{"formula": "orthorhombic Ba2 Ge1 Si1", "sg": "Amm2, No. 38", "xc": "GGA-PBEsol", "lowest optical phonon frequency at Γ (imaginary shown as negative) [cm-1]": 72.36}
{"formula": "monoclinic Po3 Se8 Te1", "sg": "P2/m, No. 10", "xc": "PBEsol+D3(BJ)+SOC", "remark": "doubtful: it includes the strain energy of another functional's geometry", "energy of mixing ΔE_mix (reference states: TeSe2 and PoSe2, both in space group R-3m) [meV per atom]": 1.610}
{"formula": "BaCu2In", "sg": "R-3m", "case": "on the lattice of BaPt2In", "xc": "r2SCAN meta-GGA", "DOS near EF (about ±0.2 eV) [states/eV per atom]": 0.587, "average vF [10⁵ m/s]": 5.060, "isotropically averaged Drude plasma energy [eV]": 4.753, "ħω_p,ab [eV]": 5.591, "product of resistivity and electron mean free path, averaged over directions [10⁻¹⁶ Ω m²]": 14.96, "ρλ perpendicular to the c-axis [10⁻¹⁶ Ω m²]": 11.48}
{"formula": "Sn2SSeTe2", "sg": "Pm", "xc": "HSE06+D3(BJ)", "E_f [eV/atom]": -0.28}
{"formula": "orthorhombic Al2 Ba1 Se2 Te2", "sg": "Cccm, No. 66", "xc": "GGA-PBEsol", "average high-frequency dielectric constant": 6.362, "zero-frequency electronic refractive index (directional average)": 2.522}
{"formula": "orthorhombic Ir2 Mn1", "sg": "Cmmm, No. 65", "case": "uniaxial [010] strain of +1.2%", "xc": "SevenNet-l3i5 (machine-learned potential)", "remark": "without LO-TO splitting", "maximum zone-center phonon frequency (no LO-TO splitting) [cm-1]": 269}
{"formula": "tetragonal As2 Ba1 Ir2", "sg": "I4/mmm, No. 139", "xc": "vdW-DF3-opt2", "average volume per atom [Å^3/atom]": 21.4}
{"formula": "La3As2P", "sg": "P-3m1", "xc": "GGA-PBEsol", "average volume per atom [Å^3/atom]": 27.9}
{"formula": "ScZn2SbSO5", "sg": "P1", "xc": "r2SCAN meta-GGA", "S–neighbour distance averaged over the 3 closest atoms [angstrom]": 2.395}
{"formula": "rhombohedral Cd1 O6 Sn2 Zn1", "sg": "R3, No. 146", "xc": "HISS", "remark": "without LO-TO splitting", "maximum zone-center phonon frequency (no LO-TO splitting) [cm-1]": 676}
{"formula": "tetragonal C1 N1 Nb2", "sg": "I4_1/amd, No. 141", "xc": "HSE06 hybrid DFT", "average volume per atom [Å^3/atom]": 10.8}
{"formula": "monoclinic CH5NO2", "sg": "Pc, No. 7", "case": "at 2 GPa", "xc": "r²SCAN+D3(BJ)", "remark": "without LO-TO splitting", "maximum zone-center phonon frequency (no LO-TO splitting) [cm-1]": 3286}
{"formula": "tetragonal Ge2 Mo1 Ta1 V2", "sg": "P4mm, No. 99", "xc": "HSE06 hybrid DFT", "remark": "doubtful: it includes the strain energy of another functional's geometry", "E_f [eV/atom]": -0.37}
{"formula": "hexagonal Al1 Cu2 Ga1 O4", "sg": "P-6m2, No. 187", "xc": "HISS", "calculated bandgap energy [eV]": 3.72, "observed": "CuAl0.5Ga0.5O2 (alloy, R-3m): band gap 2.84 eV (optical absorption)"}
{"formula": "tetragonal As1 Ga1 In2 Sb2", "sg": "P-4m2, No. 115", "xc": "PET-OMat-S (machine-learned potential)", "lowest optical phonon frequency at Γ (imaginary shown as negative) [cm-1]": 31.33}
{"formula": "rhombohedral Cd1 Se1 Sn4 Te4", "sg": "R3m, No. 160", "xc": "HSE06 hybrid DFT", "remark": "doubtful: the gap is so narrow that the bands may be inverted", "harmonic average of the effective mass of holes over crystal directions [m_e]": 0.395}
{"formula": "trigonal Ag2 Ca1 S2", "sg": "P-3m1, No. 164", "xc": "GGA-PBEsol", "electron effective mass m* [m_e]": 0.15}
{"formula": "monoclinic La2 Li1 Nb1 O6", "sg": "P2_1/c, No. 14", "case": "shear strain of +3% between the [001] and [010] directions", "xc": "r2SCAN meta-GGA", "remark": "without LO-TO splitting", "maximum zone-center phonon frequency (no LO-TO splitting) [cm-1]": 717}
{"formula": "cubic C3 Ge1 Si4", "sg": "P-43m, No. 215", "case": "biaxially strained by -1.5% in the (001) plane", "xc": "r2SCAN meta-GGA", "average volume per atom [Å^3/atom]": 12.4}
{"formula": "orthorhombic Au1 In1", "sg": "Pnma, No. 62", "xc": "HSE06 hybrid DFT", "remark": "without LO-TO splitting", "maximum zone-center phonon frequency (no LO-TO splitting) [cm-1]": 145}
{"formula": "cubic Ir3 W1", "sg": "Pm-3m, No. 221", "xc": "r²SCAN+SOC", "DOS near EF (about ±0.2 eV) [states/eV per atom]": 0.650}
{"formula": "Ti3MoIr2", "sg": "Cmmm", "case": "+1% biaxial strain in the (001) plane, other dimensions held", "xc": "r2SCAN meta-GGA", "mean nearest-neighbor separation [angstrom]": 2.688, "shortest bond length from Ti to its first coordination sphere [angstrom]": 2.665, "longest Ti–neighbour distance in the first coordination sphere [angstrom]": 2.725}
{"formula": "monoclinic Al1 Cu4 Ga1 S6", "sg": "Cm, No. 8", "case": "biaxially strained by -1.2% in the (001) plane", "xc": "r2SCAN meta-GGA", "longest Al–neighbour distance in the first coordination sphere [angstrom]": 2.290, "strain perpendicular to the (001) plane [%]": 0.964}
{"formula": "rhombohedral As1 Bi1 Se3", "sg": "R3m, No. 160", "case": "at 1 GPa", "xc": "HSE06+D3(BJ)", "calculated Eg^dir [eV]": 0.476}